Simulation summary

| crystal | symmetry | system | theory | remark | result | expt. |
|---|---|---|---|---|---|---|
| CoPt3O6 | No. 65 | - | GGA-PBEsol | not the ground state | largest spin moment on one atom 2.546 μB | - |
| V4Co2Ni2Si3Ge | Fmm2 | - | r²SCAN | - | largest spin moment on one atom 0.787 μB | - |
| VTeSe | - | 2D sheet | HSE06 | - | largest spin moment on one atom 1.234 μB | - |
| VOCl | Pmmn | under +1.5% of biaxial strain in the (001) plane | r2SCAN+D3(BJ) | - | largest spin moment on one atom 1.543 μB | unstrained VOCl (Pmmn): ordered moment 1.3 μB (for V, 2 K, neutron powder diffraction) |
| chromium silicon telluride (CrSiTe3) | No. 148 | - | rev-vdW-DF2+U | - | largest spin moment on one atom 3.548 μB | ordered moment 2.86 μB (layered rhombohedral, single crystal, for Cr, 2 K, dc magnetization) |
| CoCuRh4O8 | No. 216 | - | r2SCAN+rVV10 | - | largest spin moment on one atom 2.569 μB | - |
| HfZrV2S8 | P1 | - | PBEsol+U | - | largest spin moment on one atom 1.570 μB | - |
| BiAsFeAlO6 | No. 146 | - | GGA-PBE | - | largest spin moment on one atom 3.986 μB | - |
| LaGdPt2Bi2 | No. 115 | - | GGA-PBEsol | - | largest spin moment on one atom 7.097 μB | - |
| V3Al | No. 223 | - | GGA-PBEsol | - | largest spin moment on one atom 0.151 μB | - |
| Cr2O2BrCl | - | 2D sheet | PBE+U | - | largest spin moment on one atom 2.952 μB | - |
| Na2ZnHfO4 | No. 12 | Hf-site La, with 25% lanthanum | r2SCAN+rVV10 | - | largest spin moment on one atom 0.147 μB | - |
| MnTiO3 | R3c | - | r²SCAN | - | largest spin moment on one atom 4.356 μB | ordered moment 3.9 μB (for Mn, 2 K, neutron diffraction) |
| VFeSb (110) | No. 216 | film 6.1 angstroms in thickness | GGA-PBE | doubtful | largest spin moment on one atom 1.636 μB | - |
| GaTaC2 | R3m | neutral Ga-on-Ta antisite, 28-atom cell | GGA-PBEsol | - | largest spin moment on one atom 0.001 μB | - |
| GST-225 (Ge2Sb2Te5) | No. 8 | neutral antisite Sb on the Te sublattice (site 2 of 5), calculated in a cell of 36 atoms | PBEsol0 | - | largest spin moment on one atom 0.288 μB | - |
| MoPO5 | No. 85 | - | r²SCAN | - | largest spin moment on one atom 0.868 μB | - |
| vanadium(II) fluoride (VF2) | No. 136 | (001) slab, film 6.6 angstroms in thickness | PBE+U | - | largest spin moment on one atom 2.790 μB | - |
| GeCrTe3 | No. 148 | 2D sheet, 2 ML | r2SCAN+rVV10 | - | largest spin moment on one atom 3.315 μB | - |
| M'-dysprosium tantalate | - | - | HSE06 | not the ground state | largest spin moment on one atom 4.937 μB | - |
| Mg3NiF8 | P2/m | - | r²SCAN | - | largest spin moment on one atom 1.770 μB | - |
| MgZnSn4O10 | No. 38 | Sn-site In (site 1 of 2), 1 out of 12 | GGA-PBE | - | largest spin moment on one atom 0.128 μB | - |
| AlGaAs2 | Cm | neutral Ga-on-As antisite (site 2 of 4), 32-atom cell | LDA | - | largest spin moment on one atom 0.009 μB | - |
| Li2MnO2F | No. 9 | - | LDA+U | - | largest spin moment on one atom 3.727 μB | - |
| manganese pyrovanadate (Mn2V2O7) | No. 12 | - | PBEsol0 | - | largest spin moment on one atom 3.963 μB | Mn2V2O7 (alpha, triclinic, P-1): ordered moment 5.19 μB (single crystal, for Mn, 4 K, single-crystal neutron diffraction refinement) |
| LiLa2FeO6 | No. 148 | Fe-site Co, 1 out of 4 | r²SCAN | - | largest spin moment on one atom 2.539 μB | - |
| MnBi2Te4 | No. 166 | 2D sheet, 2 ML | revTPSS | - | largest spin moment on one atom 4.193 μB | - |
| Ba2TiSnO6 | No. 38 | neutral Ba vacancy defect, calculated in a cell of 30 atoms | rSCAN | - | largest spin moment on one atom 0.160 μB | - |
| MnZn4Se5 | No. 160 | - | GGA-PBE | - | largest spin moment on one atom 4.204 μB | - |
| CuFeTi2O6 | No. 146 | - | GGA-PBEsol | - | largest spin moment on one atom 3.601 μB | - |
| Ge3Si3N8 | No. 146 | neutral Ge vacancy defect, calculated in a cell of 28 atoms | GGA-PBE | doubtful | largest spin moment on one atom 0.490 μB | - |
| BaSrCuWO6 | No. 82 | - | GGA-PBE | - | largest spin moment on one atom 0.566 μB; energy of mixing from Sr2CuWO6 and Ba2CuWO6 in the I4/m structure 7.852 meV/atom | - |